DFT results

| Formula | Symmetry | Case | Method | Remark | Result | experiment |
|---|---|---|---|---|---|---|
| Ba2 In1 Ni1 O5 | Fmmm, #69 | - | PBE+U | - | a 7.947 Å; b-axis length 7.997 Å; lattice constant c 18.14 Å | - |
| FeRuCo6Si8 | R3 | - | PBEsol | doubtful | mean density of states in a window of roughly ±0.4 eV centred on EF 0.535 states/eV per atom; spin polarization P close to the Fermi level -23.57 % | - |
| Cu1 Ir1 Ni1 Ru1 | P4mm, #99 | using the RuIrCuAl cell parameters | LDA | - | calculated band gap 0.00 eV | - |
| N1 Sc1 | P63/mmc, #194 | (0001) in-plane biaxial strain of -0.75% | PBE | - | hole effective mass mh* harmonically averaged over directions 0.337 m_0; total energy per atom referenced to zero strain 1.732 meV atom⁻¹; average in-plane stress (tensile positive) -2.588 GPa | - |
| wurtzite AlAs | - | - | PBEsol | - | elastic stiffness c33 146.8 GPa; elastic stiffness c44 30.96 GPa; isotropic Poisson ratio (VRH) 0.277; empirically predicted hardness HV 5.738 GPa; speed of sound (longitudinal, polycrystalline) 5.772 km s⁻¹; speed of sound (shear waves, polycrystal) 3.208 km s⁻¹ | AlAs (F-43m): Poisson's ratio 0.27, Knoop hardness 5 GPa, longitudinal speed of sound 5.7 km/s (approximate, derived from GaAs/AlAs superlattice line frequencies with elastic model, along growth axis, Raman folded acoustic phonons) |
| PrMnCo | Ima2 | - | MACE-MPA-0 (machine-learned potential) | doubtful: it relaxed to a cell whose proportions differ from the given one's by over 8% | K0 76 GPa | - |
| Ba2 O6 Ti1 Zr1 | Fm-3m, #225 | (001) in-plane biaxial strain of -2% | r2SCAN | - | volume per atom 13.4 A^3/atom | - |
| PbPTe3 | - | sheet | LDA | doubtful: it includes the strain energy of another functional's geometry | heat of formation 0.02 eV/atom | - |
| tetragonal HfO2 | - | (001) biaxial strain, ε∥ = +4.5%, ε⊥ = 0 | PBEsol | - | min. optical phonon freq. at Γ (imag. as negative) -101.2 cm-1; orientationally averaged electronic relative permittivity εr,∞ 5.178; static refractive index n(0) averaged over directions 2.276; double refraction (ne − no) -0.203 | unstrained HfO2 (phase not stated): electronic permittivity 4 (refractive index squared), refractive index 1.95 (infrared) |
| Cd3 Se2 Te1 | Cmc21, #36 | uniaxial [100] strain of -3.6%, laterally clamped | PET-OMAD-S+D3(BJ) (machine-learned potential) | without LO-TO splitting | highest optical phonon frequency at Γ 214 cm-1 | - |
| Co1 Fe1 Mn1 Pd1 | P4mm, #99 | - | r2SCAN | doubtful: it includes the strain energy of another functional's geometry | heat of formation -0.03 eV/atom | - |
| Ni2PI | Cm | - | PET-MAD-S 1.6 (machine-learned potential) | - | volume per atom 17.6 A^3/atom | - |
| atokite (Pd3Sn) | - | - | PET-OMAD-S (machine-learned potential) | - | K0 169 GPa | - |
| Ge4 S1 Se1 Te2 | Pm, #6 | at 1.5 gigapascals | GW (G0W0 from PBE) | - | calculated direct band gap 0.717 eV | - |
| Ni1 Pt1 Te2 | R3m, #160 | (0001) biaxial strain, ε∥ = +1.6%, ε⊥ = 0 | PET-OMAD-S (machine-learned potential) | - | total energy per atom referenced to zero strain 6.950 meV atom⁻¹; average in-plane stress (tensile positive) 3.223 GPa | - |
| Nb1 O5 W1 | I4mm, #107 | - | PBE | - | mean density of states in a window of roughly ±0.2 eV centred on EF 0.272 states/eV per atom | - |